DFT results

When CoRhPt₂ (P4mm) is calculated with r2SCAN, the resistivity times mean free path along worst axis is 9.46 ×10⁻¹⁶ Ω m² and the spin polarisation of current is 10 %.
We ran r2SCAN on Rh₅Zn₃ (Cmmm) and found that its nearest neighbours (Rh–Zn) is 2.56 Å and its nearest neighbours (Rh–Rh) is 2.60 Å.
When Y2CoGe (Amm2) is calculated with r2SCAN, the states at the Fermi level is 0.61 per eV per atom.
We ran r2SCAN on Lu3Y13O24 (C2) and found that its shear modulus is 67.6 GPa, its Young's modulus is 176 GPa, its Poisson ratio is 0.31, its density is 5.82 g/cm³, its hydrostatic bulk modulus is 152 GPa and its universal anisotropy index is 0.11.
We ran r2SCAN on Rh₃Ir₄ (I4/mmm) and found that its volume is 14 Å³/atom.
We ran r2SCAN on Ti₂FeRh (Fm3̄m) and found that its absorption of a small sphere in water (400 to 700 nm) is 12 μm²/μm³ and its absorption of a small sphere in water (700 to 1350 nm) is 4.1 μm²/μm³.
We ran r2SCAN on Hf₃Pd₁₂Bi (P4/mmm) and found that its unscreened plasma energy of free electrons is 2.41 eV, its least unscreened plasma energy over polarisations is 1.00 eV, its sunlight absorbed by an opaque piece is 44 %, its daylight through a 10 nm film is 12 %, its width of hyperbolic range is 0.01 eV and its mean interband ε2 from 800 to 2500 nm is 25.
When Hf4CoCuP2 (Pm) is calculated with r2SCAN, the energy of formation is -0.9 eV/atom.
When C₁₄H₁₁ClN₂O (P1̄) is calculated with r²SCAN+rVV10, the mean Bader basin volume (C) is 10.1 Å³, the mean Bader basin volume (H) is 5.4 Å³, the mean Bader basin volume (O) is 15.5 Å³, the mean Bader basin volume (N) is 15.8 Å³ and the mean Bader basin volume (Cl) is 30.8 Å³.
When GeB₂S₄ (Cccm) is calculated with HSE06, the computed least direct gap is 2.78 eV and the computed band gap with spin-orbit coupling is 2.53 eV.
We ran r2SCAN on Pd3Cu2Ag (P4/mmm) and found that its resistivity times mean free path along worst axis is 13.8 ×10⁻¹⁶ Ω m².
When LiCeSn₂Br₈ (P2/m) is calculated with r²SCAN+U, the volume is 34 Å³/atom.
When Cs₆Cd₂O₅ (Cm) is calculated with r²SCAN+rVV10, the energy above hull is 28 meV/atom, the cohesive energy is 2.92 eV/atom and the density is 5.24 g/cm³.
When Pt2GeSi (Pmc21) is calculated with HSE06, the computed band gap is 0.0 eV.
As measured, RuGa3 (P42/mnm) has a volume of 17.56 Å³/atom (diffraction). When RuGa3 (P42/mnm) is calculated with r2SCAN, the volume is 18 Å³/atom.
We ran r2SCAN on TlBa₂CuHgO₅ (I4mm) and found that its nearest neighbours (Hg–O) is 1.97 Å, its nearest neighbours (Cu–O) is 1.98 Å, its nearest neighbours (Tl–O) is 2.25 Å and its nearest neighbours (Ba–O) is 2.70 Å.
We ran r2SCAN on MnRhTiSe4 (Cm) and found that its shear modulus is 32.5 GPa, its Young's modulus is 84.1 GPa, its Poisson ratio is 0.29, its density is 6.25 g/cm³, its hydrostatic bulk modulus is 67.4 GPa and its universal anisotropy index is 0.27.
We ran r2SCAN on Y₅Fe₂In₄ (Pbam) and found that its net moment is 0.0 μB/atom.
We ran r2SCAN on Ca₂Ag₃Zn₂ (C2/m) and found that its electrons per atom (filled shells, Ag 4d) is 9.9, its band centre from the Fermi level (filled shells, Ag 4d) is -5.05 eV, its electrons per atom (filled shells, Zn 3d) is 10 and its band centre from the Fermi level (filled shells, Zn 3d) is -7.61 eV.
When Rb₃OsO₅ (Cmcm) is calculated with r2SCAN, the nearest neighbours (Os–O) is 1.78 Å and the nearest neighbours (Rb–O) is 2.76 Å.
When LiErSn (P63mc) is calculated with r2SCAN, the resistivity times mean free path along worst axis is 67.6 ×10⁻¹⁶ Ω m².
We ran r2SCAN on NbV₂Ir (Ama2) and found that its plasma frequency is 3.89 eV, its rms Fermi velocity is 4.14 ×10⁵ m/s, its resistivity times mean free path is 14.0 ×10⁻¹⁶ Ω m², its lowest plasma frequency is 3.83 eV, its highest plasma frequency is 3.93 eV and its resistivity times mean free path along best axis is 13.8 ×10⁻¹⁶ Ω m².
When C₈H₁₂CdN₈O₄ (P2₁/c) is calculated with r²SCAN+rVV10, the electron density of states mass is 4.3 m_e, the effective density of conduction states at 300 K is 2.2e+20 per cm³, the distance to the next conduction band is 0.00 eV, the hole mass is 4.6 m_e, the hole density of states mass is 9.5 m_e and the effective density of valence states at 300 K is 7.3e+20 per cm³.
We ran r2SCAN on La₃Cu₃In (Cmcm) and found that its plasma frequency is 2.52 eV, its rms Fermi velocity is 2.53 ×10⁵ m/s, its resistivity times mean free path is 22.1 ×10⁻¹⁶ Ω m², its lowest plasma frequency is 2.32 eV, its highest plasma frequency is 2.89 eV and its resistivity times mean free path along best axis is 17.1 ×10⁻¹⁶ Ω m².